{"formula": "Zr3Ru3Si2Ge", "sg": "P-62m", "case": "P-62m order with 50% unlike pairs", "xc": "r2SCAN", "density of states within about 0.4 eV of the Fermi level [states/eV per atom]": 0.428}
{"formula": "Zn5Au", "sg": "P21/m", "case": "biaxially strained by -2.25% in the (010) plane", "xc": "MS1", "density of states within about 0.4 eV of the Fermi level [states/eV per atom]": 0.248}
{"formula": "rock salt SnS", "xc": "vdW-DF2", "volume [Å³/atom]": 28, "expt.": "volume = 24.39 Å³/atom (diffraction)"}
{"formula": "Mg2SrP2O8", "sg": "R-3", "xc": "r2SCAN", "volume [Å³/atom]": 11}
{"formula": "Nb6FeBi2", "sg": "P-62m", "case": "-4.5% biaxial strain in the (11-20) plane", "xc": "HSE06", "theoretical band gap [eV]": 0.0}
{"formula": "ordered CdSe0.2Te0.8", "sg": "I-4m2", "xc": "MACE-MPA-0 (machine-learned potential)", "bulk modulus [GPa]": 34}
{"formula": "ordered Rb1.5K0.5CuSb", "sg": "Pm", "case": "uniaxial strain ε = -1.2% along [100]", "xc": "PBEsol", "remark": "doubtful: the cells may differ in a second way, such as a distortion that only some of them made, so their differences needn't come from the stated change", "mean electron mass [m_e]": 0.41}
{"formula": "PbCu2Zr", "sg": "P63/mmc", "xc": "r2SCAN", "energy of formation [eV/atom]": -0.1}
{"formula": "Ti3CoPd2Ge3", "sg": "Amm2", "xc": "PBEsol", "volume [Å³/atom]": 15}
{"formula": "SbCl5", "sg": "P21/c", "xc": "rVV10", "lowest optical phonon at the zone centre (negative if imaginary) [cm⁻¹]": 19.51}
{"formula": "HI3", "sg": "P21/m", "case": "4.5 GPa", "xc": "HSE06+D3", "volume [Å³/atom]": 29}
{"formula": "ordered Hf0.5Ti0.5In0.5Al0.25Ga0.25", "sg": "Pmm2", "xc": "HSE12", "theoretical band gap [eV]": 0.0}
{"formula": "ScBi", "sg": "Pm-3m", "xc": "rSCAN", "volume [Å³/atom]": 26}
{"formula": "BiCrBr6", "sg": "C2", "xc": "LDA", "theoretical band gap [eV]": 1.0}
{"formula": "Sn2HfS2Se4", "sg": "Cm", "case": "uniaxial strain ε = +1.6% along [010]", "xc": "HSE06+D3", "theoretical smallest direct gap [eV]": 1.685, "energy relative to the unstrained cell [meV/atom]": 2.472, "uniaxial stress, positive in tension [GPa]": 1.698}
{"formula": "ordered Cd0.25Hg0.75Te", "sg": "I-42m", "xc": "PBEsol", "density [g/cm³]": 7.387, "mean distance to the nearest neighbour [Å]": 2.814, "lattice constant a [Å]": 6.504, "lattice constant c [Å]": 13.01, "mean distance from the Cd site to its 4 nearest neighbours [Å]": 2.812}